1. 4H-Ge in P6_3/mmc, (0001)-oriented surface, hydrogen-terminated film, 6.7 Å thick: DFT-LDA computed smallest direct gap 0.932 eV
2. AlGaCl6 in C2, two-dimensional crystal, 2 layers thick: PBE0@PBE computed smallest direct gap 6.084 eV
3. zinc-blende SiGe, (110)-oriented surface, hydrogen-terminated film, 17.7 Å thick: HSE06@PBE computed smallest direct gap 1.413 eV
4. Mo2SSe3 in P2/m, two-dimensional crystal, 2 layers thick: HSE06@PBE computed smallest direct gap 1.903 eV
5. Ba2OS in P3m1, (11-20) surface, 6.9 Å film: DFT-LDA computed smallest direct gap 1.960 eV
6. MgS in P63mc: HSE06@PBE computed smallest direct gap 4.375 eV
7. SnGeSe4 in C2/m, two-dimensional crystal, 2 layers thick: HSEsol computed smallest direct gap 0.841 eV
8. H2Cd2O2BrCl in P3m1, (11-20)-oriented surface, 5.5 Å thin film: hybrid DFT (HSE06) computed smallest direct gap 4.197 eV
9. BaTe, (110) film, about 10 Å thick, with Pb for the outermost Ba: PBE0@PBE computed smallest direct gap 2.002 eV
10. delta-GaSe in P6_3mc, two-dimensional crystal, 4 layers thick: HSE06+D3(BJ) computed smallest direct gap 1.967 eV; vs experiment: GaSe (P63mc): band gap 3.5 eV (film, 1 layer, 77 K, scanning tunnelling spectroscopy)
11. ScInN2 in C2/m: hybrid DFT (HSE06) computed smallest direct gap 2.612 eV
12. AlGa2As3 in Cmc2_1, (010)-oriented surface, 3.5 Å thin film: HSE06@PBE computed smallest direct gap 2.890 eV
13. In3Al2P5 in I-4m2: DFT (PBE) computed smallest direct gap 1.315 eV; vs experiment: In3Al2P5 (alloy, P63mc): band gap 2.23 eV (nanostructure, 300 K, photoluminescence)
14. ZnTe in F-43m, (110)-oriented surface, 4.3 Å thin film: hybrid DFT (HSE06) computed smallest direct gap 3.232 eV; vs experiment: bulk ZnTe (F-43m): band gap 2.39 eV (2 K)
15. Bi3SbTe6 in Cm, two-dimensional crystal, 1 layer thick: PBE+D4 computed smallest direct gap 1.178 eV
16. CaWO4 in I4_1/a, (001)-oriented surface, 11.5 Å thin film: HSE06@PBE computed smallest direct gap 5.788 eV
17. ZnSnSb2 in I-42d, (110) surface, 8.9 Å film: DFT (PBEsol) (remark: doubtful: the gap is so narrow that the bands may be crossed or inverted) computed smallest direct gap 0.575 eV; vs experiment: bulk ZnSnSb2 (I-42d): band gap 0.4 eV
18. tetragonal ZrO2, (100)-oriented surface, 9.0 Å thin film: HSE06@PBE computed smallest direct gap 4.980 eV; vs experiment: ZrO2 (tetragonal, P42/nmc): smallest direct gap 5.87 eV (film, nanostructure, 5 nm layers in Al2O3 nanolaminate, Al2O3 absorption subtracted, optical transmission and reflection)
19. LiAlS2 in P3m1, (11-20)-oriented surface, 7.5 Å thin film: HSE03 computed smallest direct gap 3.582 eV
20. WMoSe4 in Cm, sheet, 1 layer: PBE0@PBE computed smallest direct gap 2.779 eV; vs experiment: bulk WMoSe4 (alloy, P63/mmc): smallest direct gap 1.56 eV (optical absorption at room temperature)
21. rutile TiO2, (100)-oriented surface, 11.5 Å thin film: hybrid DFT (HSE06) computed smallest direct gap 3.629 eV; vs experiment: bulk TiO2 (rutile, P42/mnm): smallest direct gap 3.2 eV
22. θ-Al2O3 in C2/m, (100)-oriented surface, 17.2 Å thin film: DFT (PBE) computed smallest direct gap 4.534 eV; vs experiment: bulk Al2O3 (α, R-3c): band gap 8.8 eV (direct)
23. monoclinic NaOH, (010)-oriented surface, 11.8 Å thin film: PBE+D3 computed smallest direct gap 3.024 eV
24. wurtzite CdSe in P6_3mc, (10-10)-oriented surface, 7.6 Å thin film: hybrid DFT (HSE06) computed smallest direct gap 2.212 eV; vs experiment: bulk CdSe (hexagonal, P63mc): band gap 1.8 eV
25. Sn4SSe7 in Pm, two-dimensional crystal, 1 layer thick: PBE+D3(BJ) computed smallest direct gap 0.852 eV
26. ZnI2O6 in P3, sheet, 2 layers: HSE06@PBE computed smallest direct gap 4.351 eV
27. Sc2O3 in P-3m1: DFT-LDA computed smallest direct gap 3.846 eV; vs experiment: Sc2O3 (Ia-3): band gap 5.7 eV
28. Ga3As2Sb in Imm2: GLLB-SC computed smallest direct gap 0.365 eV
29. Hg3Zn2CdS3Se3 in P31m, (10-10) surface, 18.5 Å film: r²SCAN+rVV10 computed smallest direct gap 0.995 eV
30. rock-salt LiCl, (001)-oriented surface, 7.7 Å thin film: DFT (PBEsol) computed smallest direct gap 5.909 eV; vs experiment: bulk LiCl (Fm-3m): band gap 9.33 eV
31. orthorhombic tridymite (SiO2) in C222_1: PBE+D4 computed smallest direct gap 6.273 eV; vs experiment: SiO2 (P42/mnm): optical gap 8.75 eV (single crystal, 290 K, optical absorption threshold)
32. PdSeS in Pca21, (100) surface, 5.8 Å film: DFT (PBEsol) computed smallest direct gap 0.805 eV; vs experiment: bulk PdSeS (alloy, Pbca): band gap 0.65 eV